- (11-20)-oriented trigonal TiSi₂C₃ surface (space group P3m1, no. 156), t_film = 9.4 Å: r2SCAN+rVV10 surface energy per unit area 2.56 J/m²
- cubic ZrTiMoIr (space group F-43m, no. 216), Mn_Ti center, 1 in every 8 substituted: hybrid DFT (HSE06) electronic DOS in a window of about ±0.4 eV centered on the Fermi energy 0.482 states/eV per atom, spin polarization P close to the Fermi level 14.38 %, net spin magnetisation per cell 0.589 Bohr magnetons, maximum spin magnetic moment on a single atom 4.057 Bohr magnetons
- monoclinic ZrNbTe₄ (space group C2/m, no. 12): r2SCAN+D3(BJ) lattice constant a 15.06 Å, b 3.817 Å, c 6.621 Å
- tetragonal SrAg₃Ga (space group I4mm, no. 107): MACE-MPA-0 (machine-learned potential) (remark: doubtful: it relaxed to a cell whose proportions differ from the given one's by over 8%) stiffness matrix element C44 14.47 GPa, Poisson's ratio (Hill) 0.391, speed of sound (longitudinal, polycrystalline) 2.959 km/s, transverse elastic wave velocity in the polycrystal 1.251 km/s, Debye temperature (elastic) 146.9 K
- monoclinic Sr₂CaPt₇Al₂ (space group C2/m, no. 12), Ge_Al center, 1 in every 6 substituted: hybrid DFT (HSE06) electronic DOS in a window of about ±0.4 eV centered on the Fermi energy 0.281 states/eV per atom
- (001)-oriented orthorhombic NiCu₃ surface (space group Pmmn, no. 59), t_film = 12.9 Å: DFT (LDA) (remark: doubtful) electronic DOS in a window of about ±0.2 eV centered on the Fermi energy 0.436 states/eV per atom
- Cd4SSeTe2 (space group P-4m2), neutral H interstitial, 32-atom cell, from the pure elements: DFT (r2SCAN) defect formation enthalpy ΔH_f 1.65 eV
- hexagonal Y₂IrGa₃ (space group P6₃/mmc, no. 194), Ge_Ga center, 1 in every 18 substituted: DFT (r2SCAN) lattice constant a 5.479 Å, c 8.578 Å, average distance from the dopant site to its 12 nearest neighbors 2.950 Å, relative change in mean atomic volume 0.053 %
- orthorhombic MnFe₃B₄ (space group Pmm2, no. 25), Mn_Fe× center (site 2 of 3), 32-atom supercell, referenced to the pure elements: r2SCAN+rVV10 (remark: doubtful: it includes the strain energy of another functional's geometry) defect formation enthalpy ΔH_f -0.59 eV
- (110)-oriented monoclinic scandium orthoniobate surface (space group C2/m, no. 12), t_film = 7.4 Å: MS-B86bl theoretical E_g^dir 4.210 eV [experimental value: bulk ScNbO4 (monoclinic wolframite-type, P2/c): band gap = 4.8 eV (powder, UV-vis diffuse reflectance)]
- SrNi2F6 (space group P-31m), Fe substituting for Ni, 1 in 6: hybrid DFT (HSE06) (remark: doubtful) theoretical largest spacing between adjacent energy levels near the Fermi level 3.598 eV
- Mg3Au2InGe3 (space group Cm): DFT (LDA) (remark: doubtful: it includes the strain energy of another functional's geometry) formation enthalpy -0.22 eV per atom
- Y₄PdCu₂Zn, (11-20)-cut slab, film thickness ~7 Å, {110}-oriented with respect to the parent cubic axes, Au in place of the outermost Cu: DFT (r2SCAN) electronic DOS in a window of about ±0.2 eV centered on the Fermi energy 0.779 states/eV per atom
- tetragonal Fe₆Co₃Pt₂Ni (space group P4mm, no. 99), Cu_Co center (14-fold site), dopant: Cu, 8.33%: DFT (PBEsol) lattice constant a 2.691 Å, c 19.57 Å, average distance from the dopant site to its 14 nearest neighbors 2.602 Å, relative change in mean atomic volume 0.321 %
- orthorhombic SrPdZn (space group Pnma, no. 62): r2SCAN+D3(BJ) V/N 21.7 A^3/atom
- monoclinic Ti₈PdSi₂Sb₄ (space group C2, no. 5), Pd_Si× center, 30-atom supercell, referenced to the pure elements: SevenNet-l3i5 (machine-learned potential) defect formation enthalpy ΔH_f 0.99 eV
- Mg2LaNbN4 (space group Pmn21), Ba substituting for La, 1 in 4: DFT (r2SCAN) net spin magnetisation per cell 1 Bohr magnetons, maximum spin magnetic moment on a single atom 0.246 Bohr magnetons
- monoclinic KAg₃Te₂ (space group C2/m, no. 12): DFT (r2SCAN) shortest nearest-neighbor distance 2.749 Å
- Cd4HgS2Se3 (space group R3m), (11-20) surface, 4.2 Å film: DFT (r2SCAN) theoretical E_g^dir 2.119 eV
- HgZn3S2Se2 (space group P3m1): SOGGA theoretical energy separation between the highest filled and lowest empty states 0.107 eV
- (110)-oriented tetragonal Zr₂NbCN₂ surface (space group I4/mmm, no. 139), t_film = 9.0 Å: r2SCAN+rVV10 workfunction 2.56 eV
- (110)-oriented tetragonal MnNi₂Ga₃ surface (space group P4/mmm, no. 123), t_film = 5.8 Å: DFT (r2SCAN) electronic DOS in a window of about ±0.2 eV centered on the Fermi energy 0.503 states/eV per atom, maximum spin magnetic moment on a single atom 4.102 Bohr magnetons
- Ba2ZrFeO6 (space group I4/mmm), neutral Ba vacancy, 30-atom cell: DFT (PBEsol) electronic DOS in a window of about ±0.4 eV centered on the Fermi energy 0.233 states/eV per atom, spin polarization P close to the Fermi level -93.66 %, net spin magnetisation per cell 8 Bohr magnetons, maximum spin magnetic moment on a single atom 1.995 Bohr magnetons
- tetragonal Ti₃WZn₂ (space group P4/mmm, no. 123), Ga_Zn center, 1 in every 8 substituted: DFT (r2SCAN) substitutional energy -0.81 eV